DFT results

With PBEsol, we obtain for chalcopyrite MgGeAs2 a cell volume per atom of 24.6 Å3/atom. With PBEsol, we obtain for Tl2PtBr2Cl4 (I4/mmm) a cell volume per atom of 26.6 Å3/atom. Calculations on rhombohedral Pb4SSe2Te (R3m, #160) (+3% equibiaxial strain in (11-20)) with r²SCANh yield a cell volume per atom of 31.1 Å3/atom. With r²SCAN+D3(BJ), we obtain for hexagonal LaHCl2 (P63/mmc, #194) a cell volume per atom of 22.7 Å3/atom. With r²SCAN+SOC, we obtain for tetragonal In2Al2AsSb3 (P-4m2, #115) a cell volume per atom of 30.5 Å3/atom. Calculations on trigonal rubidium sodium tantalum oxide (Rb2NaTa3O9) (P-3m1, #164) with HISS+SOC yield a cell volume per atom of 12.6 Å3/atom. Calculations on trigonal BaSrCa2O2Te2 (P3m1, #156) (+2.4% equibiaxial strain in (0001)) with PBEsol yield a cell volume per atom of 29.1 Å3/atom. Calculations on triclinic BeAl2Te3Se (P1, #1) (uniaxially strained by +3% along [100]) with r2SCAN yield a cell volume per atom of 27.8 Å3/atom. With r²SCAN+D3(BJ), we obtain for orthorhombic CsKAuBi intermetallic (Ama2, #40) a cell volume per atom of 39.1 Å3/atom. With r2SCAN, we obtain for Sr2La2O2S3 (C2/m) a cell volume per atom of 25.3 Å3/atom. Calculations on Bi3S3O2 (I4/mmm) (+1.6% biaxial strain in the (001) plane) with r²SCAN+D3(BJ) yield a cell volume per atom of 20.9 Å3/atom. In experiments on unstrained Bi3S3O2 (I4/mmm), the volume is 20.31 Å³/atom (diffraction). Calculations on cubic MgTiCuZn intermetallic (F-43m, #216) (under 15 GPa pressure) with PET-OMat-S (machine-learned potential) yield a cell volume per atom of 13.6 Å3/atom. With PET-OMAD-S (machine-learned potential), we obtain for rhombohedral ordered Sn0.25Si0.25Ge0.5 (R3m, #160) (under 1 GPa pressure) a cell volume per atom of 24.3 Å3/atom. Calculations on tetragonal sodium mercury telluride (Na2HgTe2) (I4/mmm, #139) with HSE06 yield a cell volume per atom of 37.2 Å3/atom. With r²SCAN+rVV10, we obtain for orthorhombic hafnium iridium silicide (HfIrSi2) (Pmn21, #31) a cell volume per atom of 15.0 Å3/atom. Calculations on cubic Mo6IrPt intermetallic (Pm-3, #200) with LDA yield a cell volume per atom of 14.9 Å3/atom. Calculations on rock-salt YP (Fm-3m) with r²SCAN+rVV10 yield a cell volume per atom of 22.7 Å3/atom. Experiment gives YP (Fm-3m) a volume of 22.57 Å³/atom (diffraction). Calculations on tetragonal TaCoIr2 intermetallic (I-4m2, #119) with PBEsol yield a cell volume per atom of 13.8 Å3/atom. With r2SCAN, we obtain for KBa2BiO5 (Immm) a cell volume per atom of 18.8 Å3/atom. Calculations on W4SeTe7 (Cm) with rev-vdW-DF2 yield a cell volume per atom of 25.9 Å3/atom. With r2SCAN, we obtain for orthorhombic ZrRhAl2 intermetallic (Cmcm, #63) a cell volume per atom of 16.8 Å3/atom. Calculations on trigonal Al5BN6 (P31m, #157) (uniaxially strained by +2% along [0001]) with r2SCAN yield a cell volume per atom of 9.7 Å3/atom. Calculations on orthorhombic Ga2AlAsP4 (Amm2, #38) with MS1 yield a cell volume per atom of 21.3 Å3/atom. Calculations on tetragonal manganese cobalt selenide (MnCoSe2) (P-4m2, #115) with rVV10 (remark: doubtful) yield a cell volume per atom of 19.7 Å3/atom. With PBEsol, we obtain for orthorhombic gallium sulfide (GaS) (Pnnm, #58) (uniaxially strained by -1% along [100]) a cell volume per atom of 21.8 Å3/atom. Experiment gives unstrained GaS (P63/mmc) a volume of 21.57 Å³/atom (diffraction). With PET-OMat-S (machine-learned potential), we obtain for rhombohedral ordered In0.6Ga0.4As (R3m, #160) a cell volume per atom of 27.4 Å3/atom. With PBEsol, we obtain for rhombohedral Zr2V2W3 intermetallic (R-3m, #166) a cell volume per atom of 16.2 Å3/atom. With MACE-MPA-0 (machine-learned potential), we obtain for orthorhombic CoCuPt8 intermetallic (Cmmm, #65) a cell volume per atom of 14.9 Å3/atom. With PBEsol, we obtain for rhombohedral Au3Al intermetallic (R-3m, #166) a cell volume per atom of 16.7 Å3/atom. With GFN1-xTB (tight binding), we obtain for tetragonal ordered AgCl0.75Br0.25 (I-42m, #121) a cell volume per atom of 28.6 Å3/atom. Calculations on tetragonal lithium magnesium zinc antimonide (Li2MgZnSb2) (P-4m2, #115) with LC-ωPBE yield a cell volume per atom of 21.9 Å3/atom. With r²SCAN+SOC, we obtain for trigonal cesium lead thallium chloride (CsPbTlCl6) (P312, #149) (+2% equibiaxial strain in (11-20)) a cell volume per atom of 38.6 Å3/atom.